DFT results

In the lab, HfN (Fm-3m) at ambient pressure shows a volume of 11.53 Å³/atom (diffraction). With r²SCAN, we obtain for rocksalt hafnium nitride (at 1.5 GPa) an atomic volume of 11.5 Å³/atom. Measurements on Sn (Fd-3m) find a volume of 34.19 Å³/atom (diffraction). With GGA-PBEsol, we obtain for gray tin (tin) an atomic volume of 34.9 Å³/atom.